Computed values

[r²SCAN+U] O4 Sc1 W1 (space group P2/c, No. 13): formation energy = -2.88 eV/atom
[r²SCAN+rVV10] Nd5CSe4 (space group I4/m): volume = 25.1 Å³/atom
[r²SCAN+rVV10] LiIn5Te8 (space group P-42m): net magnetic moment = 0.00 μB/atom
[HSE06] rhombohedral perovskite praseodymium orthoaluminate (remark: 4f levels left out): calculated band gap = 5.49 eV
[PBEsol] C1 Ti1 V1 (space group I-42d, No. 122): volume = 11.8 Å³/atom
[r2SCAN] Sr2PdSn6 (space group Cmce), (223) surface: work function = 3.76 eV
[RPBE] CdIn2GeAs4 (space group I-42m), (102) surface: adsorption energy of H by RPBE = 0.11 eV, adsorption energy of OH by RPBE = 0.20 eV, adsorption energy of H less that of OH by RPBE = -0.09 eV
[r2SCAN] C4 Ti3 V1 (space group Cmmm, No. 65), neutral C vacancy: change of the net moment by a vacancy = 0.00 μB
[r2SCAN] (1 2 1) Ni5 P2 Sr1 surface (space group Immm, No. 71): surface energy = 1.31 J/m2
[r²SCAN+D4] YCl (yttrium monochloride) (space group R-3m, No. 166): formation energy = -1.81 eV/atom
[r2SCAN] C4 Ti1 Zr3 (space group R-3m, No. 166): formation energy = -0.95 eV/atom
[r2SCAN] GdOF (space group R-3m): largest atomic moment = 6.87 μB, magnetisation = 0.00 T, lead of parallel spins over the best other order = -3 meV per magnetic atom
[the study of doping limits (r²SCAN+rVV10, against HSE06's band edges)] K2Zn3S4 (space group Ibam): n-type doping limit below the conduction-band bottom = 0.91 eV, p-type doping limit above the valence-band top = 0.51 eV
[HSE06] Cs1 S4 Si1 Tm1 (space group P212121, No. 19) (remark: 4f levels left out): calculated least direct gap = 4.07 eV, calculated band gap with spin-orbit coupling = 4.01 eV
[r2SCAN] RbLaW2O8 (rubidium lanthanum tungstate) (space group C2/m, No. 12): bulk modulus = 93 GPa
[r2SCAN] Sc3InS6 (space group C2/c), (100) surface: surface energy = 0.53 J/m2
[RPBE] Na1 S3 Sn2 (space group Immm, No. 71), face: (1 0 3) (remark: on (103)): potential of zero charge in RPBE = -0.63 V, double layer's capacitance in RPBE = 11.9 μF/cm²
[HSEsol] Ba6 O18 Pt1 Ti5 (space group P3m1, No. 156): volume = 12.9 Å³/atom
[r2SCAN] (11-22) Co6 Ge6 Mg1 surface (space group P6/mmm, No. 191), non-spin-polarized: work function = 4.35 eV
[r²SCAN+rVV10] ScBr3 (scandium(III) bromide) (space group P63/mmc, No. 194): density = 3.40 g/cm³, energy above competing phases = 129 meV/atom, cohesive energy = 3.99 eV/atom; vs expt.: ScBr3 (R-3): density 3.914 g/cm³, cohesive energy 3.68 eV per atom (heats of formation)
[HSE06] O3 Sn1 Zr1 (space group I4/m, No. 87): calculated least direct gap = 2.51 eV
[r2SCAN] (0 1 3) B10 Rh14 Sr5 surface (space group Fmmm, No. 69): work function = 3.12 eV
[r²SCAN+rVV10] lisiguangite (BiCuPtS3): formation energy = -0.48 eV/atom
[HSE06] double perovskite Sr2ZnMoO6 (space group I4/m, No. 87): volume = 12.4 Å³/atom; vs expt.: volume 12.46 Å³/atom (diffraction)